DFT results

With r2SCAN, we obtain for LiYH2O [P4/mbm] a net magnetic moment μ of 0.00 μB per atom. Calculations on LiTaSiO5 [Cc, #9] with r2SCAN, at 0 K, by one route yield a spontaneous polarization of 24.7 μC cm⁻². With r2SCAN, we obtain for Os2BeB [P-6m2] a density ρ of 15.42 g/cm3, a signed distance to the hull of all other phases (positive above) of 128 meV/atom, a cohesive energy (E_coh) of 6.70 eV per atom and an electronic DOS g(E_F) of 0.38 per eV per atom. With r2SCAN+D4, we obtain for GaBrCl [C2/m, #12] a calculated energy band gap of 3.34 eV. With r2SCAN, for the best-conducting or the mean polarisation, we obtain for CaNiGeH [P4/nmm, #129] (wavelength: 633, thickness: 10) a lowest plasmon energy for the electric field along the most conductive direction or averaged over directions of 14.79 eV. With r2SCAN, we obtain for monoclinic As2Te3 a V/N of 30.8 Å3/atom. Measurements on it find a volume of 28.35 Å³/atom (300 K, diffraction). With r2SCAN+rVV10, we obtain for Mg(ClO2)2 [P-1, #2] a wavenumber of the lowest optical phonon at the Γ point of 42 cm⁻¹ and a maximum phonon frequency ω_max at Γ (with NAC) of 929 cm⁻¹. Calculations on LaOsGe3 (lanthanum osmium germanide) [I4mm, #107] with r2SCAN yield a density ρ of 9.00 g/cm3, a signed distance to the hull of all other phases (positive above) of -68 meV/atom, a cohesive energy (E_coh) of 5.30 eV per atom and an electronic DOS g(E_F) of 0.38 per eV per atom.